DFT results

r2SCAN+rVV10 gives the (0001) surface of indium(I) sulfide (R-3m) an electron work function of 3.79 eV.
DFT (r2SCAN) gives the (001) surface of ScRh16Pt7 (Cm) a surface formation energy of 2.35 J m⁻².
DFT (r2SCAN) predicts that the (210) surface of MoCoB (Pnma) (remark: on (210), O next to Mo, H to B, Co and Mo) has a kinetic barrier to dissociation of surface-bound H2O with the r2SCAN meta-GGA of 0.77 eV, a H2O dissociation TS energy (r2SCAN) of -0.19 eV and a r²SCAN co-adsorption energy of adjacent H2O fragments of -1.37 eV.
DFT (r2SCAN) gives BiCu3S3 (P212121) a theoretical density of 6.12 g/cm^3, an energy above the lowest-energy combination of other phases of 12 meV/atom and a crystal binding energy relative to isolated atoms of 3.55 eV atom⁻¹. When it is measured, the density is 6.19 g/cm³ (wittichenite, synthetic).
r2SCAN+rVV10 gives the (010) surface of Cd2ZnS3 (Cmc21) a surface formation energy of 0.56 J m⁻².
hybrid DFT (HSE06) predicts that MgHgSe2 (I-42d) has a net magnetization of 0.00 μB/atom.
DFT (r2SCAN) gives the (130) surface of SrPdGa2 (Cmcm) a surface formation energy of 0.85 J m⁻².
DFT (r2SCAN) gives Pt2Au3 (R-3m) a calculated energy gap of 0.00 eV.
DFT (r2SCAN) gives Hf24ZnGe16 (P4/m) (no spin) a theoretical density of 11.99 g/cm^3, a crystal binding energy relative to isolated atoms of 5.98 eV atom⁻¹ and a Fermi-level density of states of 0.498 per eV per atom.
r2SCANh gives Ca8MnGe7O24 (P-1) a volume per atom of 10.2 A^3/atom.
DFT (r2SCAN) predicts that rock-salt scandium mononitride (Fm-3m) (no spin) has a heat of formation of -2.18 eV atom⁻¹. In experiments on ScN (Fm-3m), the formation enthalpy is -75 kcal/mol (298 K).
r2SCAN+rVV10 gives Sb2SiTe4 (R3m) a net magnetization of 0.00 μB/atom.
DFT (r2SCAN) predicts that the (0001) surface of KBa3Pt8 (R3m) has a surface formation energy of 0.91 J m⁻².
hybrid DFT (HSE06) gives InGeO3 (P-31m) a calculated energy gap of 2.72 eV.
r2SCAN+rVV10 gives Sc5Si3 (P63/mcm) a heat of formation of -0.82 eV atom⁻¹. In the lab, it shows a formation enthalpy of -719.1 kJ/mol (solute-solvent drop calorimetry at 1473 K).
r2SCAN+rVV10 predicts that Ba3Sr4O7 (R-3m) has a volume per atom of 18.6 A^3/atom.